DFT results

At the LDA (VWN) level, orthorhombic In3 Ni2 Pd1 in Cmmm (+2% (001) biaxial strain) shows a density of electronic states g(E) within roughly 0.2 eV on either side of the Fermi level of 0.539 states/eV per atom.
According to PBE, tetragonal Fe1 Pt3 in P4/mmm (+1.2% (001) biaxial strain) has a density of electronic states g(E) within roughly 0.4 eV on either side of the Fermi level of 0.982 states/eV per atom, a max. atomic spin moment ms of 3.303 Bohr magnetons, a strain energy per atom of 3.461 meV atom⁻¹ and an average in-plane stress (tensile positive) of 2.886 GPa. When Fe1 Pt3 (Pm-3m) is measured, the ordered moment is 3.3 μB (for Fe, in the phase with alternating ferromagnetic (110) sheets, on a bulk sample).
At the PBEsol level, rhombohedral Cd2 S4 Se1 Zn3 in R3m shows a calculated lowest direct bandgap of 1.192 eV.
According to PET-OMat-S (machine-learned potential), NbTi3Si4 in Pmmm (remark: without LO-TO splitting) has a maximum zone-center phonon frequency (no LO-TO splitting) of 380 cm-1.
At the LDA level, trigonal Ag1 Cu1 in P3m1 (-2.25% (11-20) biaxial strain) (remark: doubtful) shows a strain energy per atom of 7.034 meV atom⁻¹.
At the PBEsol level, monoclinic La1 Nb1 O8 Ta1 Ti1 in P2 shows a net magnetic moment μ of 0.1 μ_B/atom.
According to LDA, SbSI in Pnma (+0.75% uniaxial strain along [001]) has a calculated bandgap energy of 1.4 eV. Measurements on unstrained SbSI (Pnma) find a band gap of 1.88 eV.
According to PBE, orthorhombic tridymite (SiO2) in C222_1 (-2% (001) biaxial strain) has a first-shell O bond distance (max.) of 1.637 Å and a strain along the (001) plane normal of 0.023 %.
At the r2SCAN level, hexagonal S2 Sc1 Tl1 in P6_3/mmc (-1% (10-10) biaxial strain) (remark: without LO-TO splitting) shows a maximum zone-center phonon frequency (no LO-TO splitting) of 370 cm-1.
At the LDA level, orthorhombic Co2 Si2 Ta1 Ti1 in Pmn2_1 shows a density of electronic states g(E) within roughly 0.4 eV on either side of the Fermi level of 0.643 states/eV per atom.
According to PBEsol, rock-salt GeC in Fm-3m has an atomic volume of 10 Å³/atom.
At the PBEsol level, cubic Ag1 Al1 Co1 in F-43m (remark: not the ground state) shows an enthalpy of formation of 0.5 eV atom⁻¹.
According to PBEsol, β-CoGa has a density of electronic states g(E) within roughly 0.2 eV on either side of the Fermi level of 0.636 states/eV per atom and an avg. Fermi velocity vF of 2.647 10⁵ m/s.
At the MACE-MPA-0 (machine-learned potential) level, tetragonal As1 In3 Sb2 in I-4m2 shows an atomic volume of 34 Å³/atom.
At the LDA level, Cu3Au-type Pt3Mn (fixed Pt3Zn cell) (remark: doubtful) shows an avg. Fermi velocity vF of 3.701 10⁵ m/s.
At the HSE06 level, a sheet of CdMnCl4 (+1% uniaxial strain in its plane, at right angles to a shortest lattice vector) shows a calculated bandgap energy of 4.6 eV.
At the MACE-MPA-0 (machine-learned potential) level, rhombohedral C1 N4 Ti3 V2 in R-3m shows a shear modulus (VRH average) of 127.3 GPa, a VRH Young's modulus of 325.1 GPa, a C11 of 387.5 GPa, a C12 of 149.9 GPa, a C13 of 175.8 GPa and a C33 of 405.9 GPa.
According to PBEsol, monoclinic Al1 Ga1 In1 Sb3 in Cm has a bulk modulus of 49 GPa.
At the GLLB-SC level, a free-standing 2D crystal of Bi1 Sb3 Se6 shows an electron effective mass m* of 0.14 m_e.
According to PBE+U, SrMnZnF6 in P-31c has a length of lattice vector a of 5.519 Å and a unit-cell parameter c of 10.49 Å.
According to HSE06@PBE, rhombohedral Lu1 O3 Y1 in R-3c has a calculated bandgap energy of 5.5 eV.
According to PBEsol, trigonal Ge1 Hf1 O8 Si2 in P3m1 has a reciprocal of the direction-averaged inverse hole effective mass of 1.737 m_e.
According to PBE, tetragonal Co1 Fe1 Ni5 Pt1 in P4/mmm (uniaxial strain ε = -2.4% along [110]) has a density of electronic states g(E) within roughly 0.2 eV on either side of the Fermi level of 1.159 states/eV per atom, a spin polarization ratio near the Fermi energy of -66.93 %, a max. atomic spin moment ms of 2.868 Bohr magnetons, a strain energy per atom of 6.246 meV atom⁻¹ and a uniaxial tensile stress (negative in compression) of -7.166 GPa.
According to PET-OMAD-S (machine-learned potential), rhombohedral H2 O6 Sn1 W1 in R-3 has an atomic volume of 9 Å³/atom.